Simulation summary

| Compound | Space group | System | Functional | Remark | Result | experiment |
|---|---|---|---|---|---|---|
| cubic barium zirconate | - | - | GW (G0W0 from PBE) | - | calculated VBM–CBM gap 4.59 eV | band gap = 4.93 eV (powder, diffuse reflectance) |
| rutile iron(II) fluoride | P42/mnm | +1% uniaxial deformation along [001] | DFT (r2SCAN) | without LO-TO splitting | maximum zone-center phonon frequency (no LO-TO splitting) 510 cm^-1 | unstrained FeF2 (P42/mnm): highest zone-centre phonon = 496 cm⁻¹ (polarized Raman scattering at room temperature) |
| CoNi2Cu2 intermetallic | R3m | +1.5% equibiaxial strain in (0001) | MACE-MPA-0 (machine-learned potential) | - | strain energy 5.506 meV atom⁻¹; avg. in-plane stress (+ = tension) 5.012 GPa | - |
| yttrium aluminum nitride (YAlN2) | P4/mmm | - | AM05 | - | direction-averaged hole mass mh (harmonic mean) 0.203 m_e | - |
| Li2ZrF6 | P-31m | - | GW (G0W0 from PBEsol) | - | calculated min. direct gap 11.17 eV | - |
| magnesium zinc oxide (Mg5ZnO6) | C2/m | under +4.5% shear between [001] and [010] | HSE06@PBE | - | calculated VBM–CBM gap 5.47 eV | - |
| palladium nickel silicide (PdNiSi2) | P21/m | +1% equibiaxial strain in (001) | DFT (PBEsol) | - | calculated VBM–CBM gap 0.00 eV | - |
| hexagonal nickel nitride | - | +1% equibiaxial strain in (0001) | PBE+rVV10L | - | average DOS within approximately ±0.2 eV of the Fermi level 0.584 states/eV per atom; strain energy 1.561 meV atom⁻¹; avg. in-plane stress (+ = tension) 2.568 GPa | - |
| cesium rubidium magnesium chloride (CsRbMg2Cl6) | P-6m2 | -1% equibiaxial strain in (0001) | DFT (PBE) | - | mean atomic volume 28.6 A^3/atom | - |
| delta2-molybdenum mononitride | - | at a pressure of 2.5 GPa | DFT (PBE) | - | relative change in volume ΔV/V0 -0.707 % | - |
| GeSi2 | P3m1 | - | DFT (PBEsol) | doubtful: it includes the strain energy of another functional's geometry | enthalpy of formation 0.03 eV atom⁻¹ | - |
| strontium hafnium titanium oxide (Sr3HfTiO7) | I4mm | +1.2% uniaxial deformation along [100] | PET-OMAD-S (machine-learned potential) | - | strain energy 1.532 meV atom⁻¹; uniaxial stress σ (positive in tension) 2.959 GPa | - |
| NbCu intermetallic | P63/mmc | - | PET-OMat-S (machine-learned potential) | - | Hill-averaged shear modulus GH 30.01 GPa; E_Hill 84.25 GPa; c11 180.4 GPa; c12 156.9 GPa; c13 111.5 GPa; c33 196.1 GPa | - |
| Si3Ge2Sn | P3m1 | - | PW91 | - | average DOS within approximately ±0.2 eV of the Fermi level 0.084 states/eV per atom | - |
| MgCo3Ti4O12 | Im-3 | - | DFT (r2SCAN) | - | net magnetization 0.45 μ_B/atom | - |
| beta-germanium nitride | - | -1% equibiaxial strain in (0001) | HSE06@PBE | - | calculated min. direct gap 3.355 eV | - |